{"formula": "Co4Fe3Ni", "sg": "P-4m2", "case": "at 6 GPa", "xc": "PBEsol", "volume [Å³ per atom]": 10}
{"formula": "Ca2MgPt4Ge3", "sg": "P-4m2, no. 115", "case": "under biaxial strain of -3% in the (110) plane, other dimensions fixed", "xc": "AM05", "density of states within about 0.2 eV of the Fermi level [states/eV per atom]": 0.520}
{"formula": "Co2MnGa", "sg": "P4/mmm, no. 123", "case": "relaxed from P4/mmm polymorph 1", "xc": "PBEsol", "net moment [μB per atom]": 1.1, "expt.": "Co2MnGa (L21 full Heusler (Cu2MnAl type), Fm-3m): saturation moment per atom = 1.012 μB (magnetometry)"}
{"formula": "Hf2ZrN2", "sg": "R3m, no. 160", "case": "at 2.5 GPa", "xc": "HSE06", "density of states within about 0.2 eV of the Fermi level [states/eV per atom]": 0.215}